K2AgAsI6 (Fm-3m), at 2 GPa by DFT-LDA (remark: doubtful: the gap is so narrow that the bands may be crossed or inverted) => calculated minimum direct band gap 0.959 eV
rhombohedral CdGeBr6 (R3, no. 146), using the CdSnBr6 cell parameters by PBE0@PBE => calculated minimum direct band gap 3.153 eV
hexagonal Mo3WSe2Te6 (P-6m2, no. 187), shear strain of +3.38% between the [11-20] and [1-100] directions by PBE0@PBE => calculated minimum direct band gap 1.762 eV
trigonal MoW3S2Se6 (P3m1, no. 156), -1.6% equibiaxial strain in (0001) by HSE06@PBE => calculated minimum direct band gap 1.529 eV
β-tridymite SiO2 by HSE => calculated minimum direct band gap 7.106 eV [lab value: SiO2 (P42/mnm): optical gap = 8.75 eV (single crystal, 290 K, optical absorption threshold)]
orthorhombic Pb2Cs2Cl3IBr2 (Pmm2, no. 25), (001) in-plane biaxial strain of +2%, no out-of-plane cell relaxation by PBEsol0 => calculated minimum direct band gap 2.995 eV
Sc2SeTe2 (R3m) by PBE+D3(BJ) => calculated minimum direct band gap 1.032 eV
tetragonal hafnium zirconium selenide (HfZr3Se8) (P-42m, no. 111) by DFT-LDA => calculated minimum direct band gap 0.371 eV
BiSb3Se3Te3 (R3m) by HSE03 => calculated minimum direct band gap 0.197 eV
orthorhombic barium lead tin oxide (BaPbSn2O6) (Amm2, no. 38), +1.6% equibiaxial strain in (001) by vdW-DF-C09 => calculated minimum direct band gap 0.945 eV
hexagonal manganese telluride (MnTe) (P63/mmc, no. 194) by r²SCAN => calculated minimum direct band gap 0.899 eV [lab value: smallest direct gap = 1.3 eV (NiAs type, approximate)]
cubic TaAgO3 by HSE06@PBE => calculated minimum direct band gap 4.152 eV